Computed values

| crystal | symmetry | case | functional | remark | calculated electronic band gap [eV] | measured |
|---|---|---|---|---|---|---|
| N₂NbV | P6̄, No. 174 | -3% biaxial strain in the (0001) plane | revPBE | - | 0.00 | - |
| HfO₂ | P6₄22, No. 181 | at 1 GPa | HSE06@PBE | doubtful: the cell's symmetry or starting geometry may have kept it from a lower structure | 6.00 | HfO2 (phase not stated) at ambient pressure: band gap 6.0 eV |
| Cs2Pb2Cl3Br3 | P-4m2 | - | HSE06 | - | 2.74 | CsPbBr1.5Cl1.5 (alloy, Pnma): band gap 2.72 eV |
| F₃KZn fluoroperovskite | - | - | HSE06 | - | 6.09 | - |
| AlO₃Sc | R3c, No. 161 | - | HSE06 | - | 6.61 | - |
| GeSn3Zn2O6 | P4mm | - | HSE06 | - | 2.00 | - |
| AlO₄V | P4̄2₁m, No. 113 | at 8 GPa | PBE0 | - | 2.80 | - |
| MoSeTe | R3m, No. 160 | +1.5% shear strain between [1-100] and [0001] | LDA | - | 0.53 | - |
| AuGeMg₂ | F4̄3m, No. 216 | on the lattice of Mg2CuGe | r2SCAN | - | 0.00 | - |
| Br₆PbRb₂Sn | P4/mmm, No. 123 | - | PBE | - | 1.04 | - |
| ordered Mg₀.₅Cd₀.₂₅Zn₀.₂₅S | I4̄2m, No. 121 | -1.2% biaxial strain in the (001) plane | HSE06@PBE | - | 3.29 | - |
| La₃O₁₂Sb₅ | I4̄3m, No. 217 | - | r²SCAN0 | - | 5.20 | - |
| pyrochlore Cd₂O₇Ta₂ | - | - | PBE | - | 2.02 | band gap 3.35 eV |
| ZrGeO4 | P-4m2 | - | HSE06@PBE | - | 2.50 | - |
| AlAs₃Sr₃ | Cmce, No. 64 | -4.5% uniaxial strain along [100] | HSE06@PBE | - | 1.64 | - |
| GeMg₂O₆Ti | R3, No. 146 | - | PBEsol0 | - | 5.67 | - |
| ordered Ge₀.₂₅Si₀.₇₅O₂ | C2/m, No. 12 | +2% biaxial strain in the (010) plane, other dimensions held | r2SCAN | - | 4.40 | - |
| GeO₅W | I4mm, No. 107 | on the lattice of SnWO5 | HSE06@PBE | - | 2.74 | - |
| LuO₄Ta | P4̄m2, No. 115 | at 2.5 GPa | HSE06@PBE | - | 4.51 | - |
| O₂SnZn | P4/nmm, No. 129 | - | HSEsol | - | 1.98 | - |
| Al₃AsP₂ | P3m1, No. 156 | +6.75% shear strain between [1-100] and [11-20] | PBEsol | - | 0.75 | - |
| KSbP2 | Fd-3m | - | r2SCAN | - | 0.00 | - |
| ZrHfO4 | P-4m2 | +1% biaxial strain in the (001) plane | GLLB-SC | - | 7.14 | - |
| open-framework Si (Si24) | - | - | HSE06 | - | 1.06 | band gap 1.29 eV (powder, optical absorption edge) |